Simulation summary

formula, space group, case, experimental value, functional, remark, result
cubic B4N3P, "P-43m, no. 215", -, -, optB88-vdW, -, VRH Poisson's ratio 0.141; empirical Vickers hardness estimate 39.53 GPa; vL (polycrystal) 13.87 km/s; transverse sound velocity vt of the polycrystalline aggregate 8.962 km/s; θD from the mean sound velocity 1502 K
PbSnO3, P4mm, -, -, hybrid DFT (HSE06), doubtful: it includes the strain energy of another functional's geometry, relative energy E_rel (reference: Pm-3m structure) -25.14 meV atom⁻¹
rhombohedral Hf3Zr2N5, "R-3m, no. 166", at 8 GPa, -, DFT-PBEsol, -, cell volume per atom 11.2 Å^3/atom
monoclinic ZrMoO5, "Pm, no. 6", +1% biaxial strain in the (010) plane, -, DFT-PBE, -, a 4.014 angstrom; b 3.787 angstrom; unit-cell parameter c 6.657 angstrom; density ρ 4.431 g cm⁻³; mean nearest-neighbour (NN) spacing 1.893 angstrom; minimum first-shell distance around Mo 1.775 angstrom
trigonal MgZnO2, "P3m1, no. 156", P3m1 order with 17% unlike pairs, "MgZnO2 (alloy, P63mc): band gap = 4.5 eV (film)", hybrid DFT (HSE06), -, calculated band-gap energy 3.25 eV
Mo2SeS3, -, "nanosheet, -1.6% uniaxial strain along a shortest lattice vector", -, DFT-PBEsol, -, ionization potential (IP) 5.74 eV
monoclinic PdNi3Si4, "Pm, no. 6", -, -, DFT-PBE, -, minimum first-shell distance around Si 2.259 angstrom; longest center-to-vertex distance in the Si coordination polyhedron 2.769 angstrom
rhombohedral LaBiAl2O6, "R32, no. 155", +1.12% shear strain between [1-100] and [0001], -, DFT-PBEsol, "doubtful: the cells may differ in a second way, such as a distortion that only some of them made, so their differences needn't come from the stated change", mean nearest-neighbour (NN) spacing 2.000 angstrom
rhombohedral In5P4Sb, "R3m, no. 160", "+2% biaxial strain in the (11-20) plane, other dimensions held", -, DFT-PBEsol, -, E(ε) − E(0) 8.706 meV atom⁻¹; average of the two in-plane principal stresses (tension taken as positive) 2.537 GPa
α-Si3N4, "P31c, no. 159", -, "optical gap = 5.6 eV (powder, diffuse reflectance edge)", r²SCAN+D3(BJ)-ATM, -, calculated band-gap energy 5.35 eV
monoclinic HfPtSe4, "P2/m, no. 10", -, -, PBE+D3(BJ), -, cell volume per atom 22.4 Å^3/atom
ZrSiS, P4/nmm, "+1% biaxial strain in the (001) plane, other dimensions held", "unstrained ZrSiS (tetragonal PbFCl-type, P4/nmm): highest zone-centre phonon = 347 cm⁻¹ (single crystal, 300 K, Raman spectroscopy)", MACE-MPA-0 (machine-learned potential), without LO-TO splitting, highest optical phonon frequency at Γ 317 cm-1
monoclinic Nb2TiVO8, "Cm, no. 8", -, -, DFT (LDA), -, calculated band-gap energy 0.00 eV
monoclinic Pb6S5Se, "P2/m, no. 10", -, -, DFT (r2SCAN), -, calculated band-gap energy 0.65 eV
zinc-blende BP, "F-43m, no. 216", -, "band gap = 2.0 eV (adamantine, 300 K)", GW (G0W0@PBE), -, calculated band-gap energy 1.82 eV
MoC, P63mc, -, -, DFT-PBE, -, density of states within about 0.4 eV of the Fermi energy 0.523 states/eV per atom